DFT results

compound & space group & experimental value & method & remark & volume [Å³/atom] \\
\hline
trigonal BaLaPd2Ga2 & P-3m1, #164 & - & MACE-MPA-0 (machine-learned potential) & - & 25 \\
cubic NiBiSe & P213, #198 & - & DFT-PBEsol & - & 19 \\
orthorhombic Sr2MgSb2 & Cmc21, #36 & - & DFT-PBEsol & - & 33 \\
tetragonal IrIn2O6 & P42/mnm, #136 & - & DFT-PBEsol & doubtful & 12 \\
tetragonal Co4Cu5 & I4/mmm, #139 & - & EAM (force field) & - & 11 \\
monoclinic RbKScSbTe4 & P2/m, #10 & - & PET-OMAD-S+D3(BJ) (machine-learned potential) & - & 32 \\
MgZr2N3 & Pnma & - & DFT-PBEsol & - & 11 \\
tetragonal Zn5S4Te & I-4, #82 & - & DFT (r2SCAN) & - & 21 \\
rhombohedral Hf6Nb6Sn3Si & R-3, #148 & - & MACE-MPA-0 (machine-learned potential) & - & 19 \\
monoclinic Bi2SSe2 & Cm, #8 & - & BEEF-vdW & - & 31 \\
monoclinic Cs2HfCl4Br2 & C2/m, #12 & - & hybrid DFT (HSE06) & - & 35 \\
monoclinic In8AsP2Sb5 & Cm, #8 & - & N12 & - & 31 \\
monoclinic NbAl2 & P2/m, #10 & - & MACE-MPA-0 (machine-learned potential) & - & 16 \\
cubic KReCl6 & Fm-3m, #225 & - & SevenNet-0 (machine-learned potential) & - & 42 \\
monoclinic Zr3Zn4In2 & C2/m, #12 & - & DFT-PBEsol & - & 18 \\
orthorhombic LiCuIn4AsPS4 & Pmn21, #31 & - & PET-OMat-S (machine-learned potential) & - & 24 \\
triclinic Mg4ZnSTe3Se & P1, #1 & - & DFT (r2SCAN) & - & 29 \\
cubic MgTiAuAg & F-43m, #216 & - & MACE-MPA-0 (machine-learned potential) & - & 17 \\
monoclinic Sr3Mg2As4 & C2/m, #12 & - & DFT-PBEsol & - & 26 \\
LaAuGa2 & Cmcm & - & HSEsol+SOC & - & 20 \\
rhombohedral InGa3PAs3 & R3m, #160 & - & DFT (r2SCAN) & - & 23 \\
SiSe & C2/m & - & DFT (LDA) & doubtful: it relaxed to a cell whose proportions differ from the given one's by over 8% & 25 \\
tetragonal Pt2PdNi6 & P42/mnm, #136 & - & DFT (r2SCAN) & - & 12 \\
Cs2KRbCa4Bi4 & I4mm & - & DFT (LDA) & - & 40 \\
orthorhombic Ag2HgSI2 & Cmc21, #36 & volume 30.60 Å³/atom (diffraction) & DFT-PBEsol & - & 30 \\
CrIr5 & Cmmm & - & DFT-PBEsol & - & 14 \\
cubic Ti3Fe & Pm-3n, #223 & - & MACE-MPA-0 (machine-learned potential) & - & 15 \\
Zr4TiZn5 & P4/mmm & - & r2SCAN+D3(BJ)-ATM & - & 18 \\
Sc4FeRh3 & I4/mmm & - & DFT-PBEsol & - & 16 \\
Y2Cu3Ga2 & C2/m & - & GAM & - & 19 \\
orthorhombic KNaTaNbO6 & Pmmm, #47 & - & DFT (r2SCAN) & - & 13 \\
tetragonal Pd2CoNiSn8 & I4/mmm, #139 & - & DFT (r2SCAN) & - & 21 \\